{"formula": "In1 Pt1 Ti6", "sg": "Pm-3", "xc": "PBEsol", "DOS within ~0.4 eV of EF [states/eV per atom]": 1.193}
{"formula": "RbK2Bi", "sg": "Fm-3m", "case": "neutral Rb vacancy, 32-atom cell", "xc": "PBEsol", "remark": "doubtful", "total spin magnetic moment of the cell [μ_B]": 0.370, "largest atomic spin magnetic moment [μ_B]": 0.023}
{"formula": "alpha-GeSe", "sg": "Pnma", "lab value": "band gap = 1.0 eV (single crystal, optical absorption)", "xc": "HSE06", "calculated largest eigenvalue gap in the neighborhood of the Fermi level [eV]": 1.344, "calculated gap between the highest occupied and lowest unoccupied levels [eV]": 1.344}
{"formula": "B1 Hf2 Ru6", "sg": "Fm-3m", "case": "C_B, 1 in every 4 substituted", "xc": "r2SCAN", "substitution energy [eV]": 0.29}
{"formula": "Nb8Pd", "sg": "I4/mmm", "case": "neutral N interstitial, 27-atom cell", "xc": "r2SCAN", "DOS within ~0.4 eV of EF [states/eV per atom]": 0.818}
{"formula": "Ba2 Cu1 O8 Pd5", "sg": "P-4m2", "xc": "MACE-MPA-0 (machine-learned potential)", "bulk modulus K [GPa]": 133}
{"formula": "Hf2 S1", "sg": "P6_3/mmc", "xc": "AM05", "DOS within ~0.4 eV of EF [states/eV per atom]": 0.472}
{"formula": "Cu1 Hf1 N1 S1", "sg": "R-3m", "xc": "HSE06", "ΔEf [eV per atom]": -1.23}